{"formula": "PbMgSSe", "sg": "R3m", "xc": "MACE-MPA-0 (machine-learned potential)", "volume per atom [Å3/atom]": 23.9}
{"formula": "CoNi₄Al₂Si₃", "sg": "Amm2", "xc": "DFT (PBEsol)", "volume per atom [Å3/atom]": 11.1}
{"formula": "TiSi2-type TiGe₂", "xc": "MACE-MPA-0 (machine-learned potential)", "volume per atom [Å3/atom]": 16.0, "experiment": "volume = 15.97 Å³/atom (diffraction)"}
{"formula": "zinc-blende Sn₀.₅Ge₀.₅", "xc": "GFN1-xTB (tight binding)", "volume per atom [Å3/atom]": 28.3}
{"formula": "Cs₂PtC₂", "sg": "P3̄m1", "xc": "DFT (r2SCAN)", "volume per atom [Å3/atom]": 29.4, "experiment": "volume = 28.71 Å³/atom (diffraction)"}
{"formula": "AuHg3SO", "sg": "Pmm2", "xc": "PBE+D3(BJ)", "volume per atom [Å3/atom]": 21.5}
{"formula": "LuYO3", "sg": "C2/m", "xc": "DFT (r2SCAN)", "volume per atom [Å3/atom]": 13.2}
{"formula": "AlSb", "xc": "PET-OMAD-S (machine-learned potential)", "volume per atom [Å3/atom]": 29.2, "experiment": "volume = 28.86 Å³/atom (diffraction)"}